First-principles data

Task: estimate the r2SCAN meta-GGA result for ordered In₀.₆Al₀.₄As₀.₈Sb₀.₂ (R3m, rhombohedral).
Answer: orientationally averaged effective hole mass (harmonic average) 0.132 mₑ

Q: What does HSE06 hybrid DFT give for Mg₂Cd₅Te₇ (magnesium cadmium telluride) (R3m, rhombohedral) (under biaxial strain of +2.25% in the (0001) plane)?
A: The volume per atom is 35.8 Å³/atom.

Task: estimate the r2SCAN meta-GGA result for the Ti-V-Co compound TiV₂Co (Immm, orthorhombic).
Answer: crystal density 6.626 g/cm3, average nearest-neighbour interatomic distance 2.494 Å, lattice parameter a 2.991 Å, cell length b 3.988 Å, c-axis lattice parameter 8.767 Å and average of the 8 shortest interatomic distances from the Co site 2.549 Å

Q: What does r2SCAN meta-GGA give for dysprosium disilicate (Dy₂Si₂O₇) (C2/m, monoclinic)?
A: The largest on-site spin moment is 4.845 μB.

Task: estimate the HSE06 hybrid DFT result for Al₅BNP₃As₂ (Pm, monoclinic) ((100) in-plane biaxial strain of +2%, no out-of-plane cell relaxation).
Answer: calculated band gap 0.73 eV

Task: estimate the HSE06+D3(BJ) result for C₂N₂S₂Se (Pnma, orthorhombic) (under biaxial strain of +1.2% in the (001) plane).
Answer: calculated band gap 3.23 eV

Task: estimate the PET-OMat-S (machine-learned potential) result for the Pu-Rh compound PuRh₃ (Pm3̄m, cubic).
Answer: volume per atom 16.4 Å³/atom
In the lab, it shows a volume of 16.51 Å³/atom (diffraction).

Task: estimate the SCAN+rVV10 result for ordered Mg₀.₂₅Hg₀.₅Zn₀.₂₅Se (R3m, rhombohedral).
Answer: heat of formation -0.61 eV/atom